Computed values

Q: What does MACE-MPA-0 (machine-learned potential) give for Ti2TaZrN4 (I4/mmm)?
A: The c$_{44}$ is 70.64 GPa, the Poisson's ratio (Hill) is 0.324, the longitudinal wave speed c$_{L}$ in a polycrystal is 6.987 km s⁻¹, the aggregate shear-wave velocity V$_{S}$ is 3.569 km s⁻¹ and the Debye temperature from elastic constants is 541.1 K.

Task: estimate the DFT-PBEsol result for BeHgMg2Te4 (R3m) (remark: without LO-TO splitting).
Answer: top zone-centre optical mode 453 1/cm

Q: What does PET-MAD-S 1.6+D3(BJ) (machine-learned potential) give for O$_{8}$PbSiSn$_{2}$ (Cmmm, No. 65)?
A: The lowest Γ-point phonon frequency excluding acoustic modes (imaginary reported as negative) is 103.0 1/cm, the average κ$_{L}$ at 300 K is 14.81 W/mK and the average lattice thermal conductivity of the isotopically pure crystal at 300 K is 15.05 W/mK.

Task: estimate the DFT-PBEsol result for B2 CoGa (Pm$\bar{3}$m, No. 221) (under uniaxial strain of +2% in the [001] direction).
Answer: calculated E$_{g}$ 0.00 eV

Task: estimate the DFT-r2SCAN result for CdGeK$_{2}$O$_{4}$ (I$\bar{4}$, No. 82) (remark: without LO-TO splitting).
Answer: top zone-centre optical mode 751 1/cm

Q: What does SOGGA give for Al$_{4}$As$_{2}$PSb (R3m, No. 160) (under uniaxial strain of +3% in the [0001] direction)?
A: The strain energy per atom is 7.661 meV atom⁻¹ and the axial stress under uniaxial loading (tensile positive) is 3.527 GPa.

Task: estimate the LAK result for the titanium iron cobalt silicide TiFeCoSi (F$\bar{4}$3m, No. 216) ((001) in-plane biaxial strain of +1.5%).
Answer: net spin moment 0.25 μB/atom
Experiment gives unstrained TiFeCoSi (F-43m) a saturation moment per atom of 0.3108 μB (magnetometry).

Task: estimate the DFT-PBEsol result for Al3AsSb2 (P3m1).
Answer: calculated E$_{g}$ 0.39 eV